DFT results

Compound, Symmetry, System, Method, Result, experiment
BaPbHf₂O₆, P4/mmm, -, MACE-MPA-0 (machine-learned potential), lowest ω_opt(Γ) (< 0 if imaginary) -78.52 cm^-1, -
ordered InP₀.₅Sb₀.₅, P-4m2, -, PBE, lowest ω_opt(Γ) (< 0 if imaginary) 49.29 cm^-1, -
InBAs₂, P-4m2, -, PET-OMAD-S (machine-learned potential), lowest ω_opt(Γ) (< 0 if imaginary) 85.02 cm^-1, -
1T-HfSe₂, -, "biaxial ε_∥ = -1.5%, (0001) plane", CHGNet 0.3.0+D3(BJ) (machine-learned potential), lowest ω_opt(Γ) (< 0 if imaginary) 87.20 cm^-1, -
ordered Hf₀.₅Zr₀.₅Se₂, C2/m, "biaxial ε_∥ = +0.5%, (100) plane", PBE+D3(BJ), lowest ω_opt(Γ) (< 0 if imaginary) 58.12 cm^-1, -
Mg3CdZn4O8, Pm, -, SevenNet-0 (machine-learned potential), lowest ω_opt(Γ) (< 0 if imaginary) 89.75 cm^-1, -
rock-salt MgO, -, "biaxial ε_∥ = +2.4%, (001) plane", PBEsol, lowest ω_opt(Γ) (< 0 if imaginary) 313.8 cm^-1; mean high-frequency relative permittivity 3.285; mean long-wavelength refractive index 1.813; double refraction (n_e − n_o) -0.025, "unstrained MgO (Fm-3m): electronic permittivity = 3 (from n squared), refractive index = 1.7 (at 2200 nm, 298 K)"
ZrSn₃C₄, P-43m, +1% [001] uniaxial strain, PBEsol, lowest ω_opt(Γ) (< 0 if imaginary) 125.1 cm^-1; mean high-frequency relative permittivity 11.19, -
ScNbS₄, P-6m2, -, PBE+D3(BJ), lowest ω_opt(Γ) (< 0 if imaginary) -41.95 cm^-1, -
CdZnTe2, P3m1, -2% uniaxial strain along [11-20], PBE, lowest ω_opt(Γ) (< 0 if imaginary) 30.57 cm^-1, -
Hf3Si3N8, P-6, -, PET-OMAD-S (machine-learned potential), lowest ω_opt(Γ) (< 0 if imaginary) -30.08 cm^-1, -
TiNbRu₂, P4/mmm, -, PBE, lowest ω_opt(Γ) (< 0 if imaginary) 132.9 cm^-1, -
PbSe, -, isolated sheet, GFN1-xTB (tight binding), lowest ω_opt(Γ) (< 0 if imaginary) 42.53 cm^-1, -
NaLiCu₂Se₂, P4mm, +3% [001] uniaxial strain, MACE-MPA-0 (machine-learned potential), lowest ω_opt(Γ) (< 0 if imaginary) 67.36 cm^-1, -
Pb2ZrTiO6, Pmm2, started as Pm, PBE, lowest ω_opt(Γ) (< 0 if imaginary) 45.21 cm^-1; mean high-frequency relative permittivity 6.145; mean long-wavelength refractive index 2.479, "PbZr0.5Ti0.5O3 (alloy, P4mm): refractive index = 2.54 (film, ellipsometry at 633 nm); PbZr0.5Ti0.5O3 (perovskite, P4mm): electronic permittivity = 5.64 (film, spectroscopic ellipsometry)"
high cristobalite (SiO₂), -, "uniaxial strain ∥ [111]: +2.4%, transverse dimensions constant", PET-OMAD-S+D3(BJ) (machine-learned potential), lowest ω_opt(Γ) (< 0 if imaginary) -65.84 cm^-1, -